Simulation summary

In the lab, Mn3Pt (Pm-3m) shows an ordered moment of 3 μB (for Mn, give or take 0.3, at 77 K, by neutron diffraction, on a powder).
Task: estimate the HSEsol result for Mn3Pt (Pm-3m) (remark: doubtful: the result may owe much to the strain of another method's geometry).
Answer: density of states within about 0.2 eV of the Fermi energy 0.240 states/eV per atom, spin polarization around the Fermi energy -8.31 % and maximum site-projected spin moment 3.812 μ_B

Q: What does DFT-LDA give for trigonal SrPtWO₆(112̄0) surface (P312, trigonal) (10.5 Å thick film) (remark: doubtful: a missing or small moment may come from starting with too little spin, or none)?
A: The VBM depth below vacuum is 5.92 eV.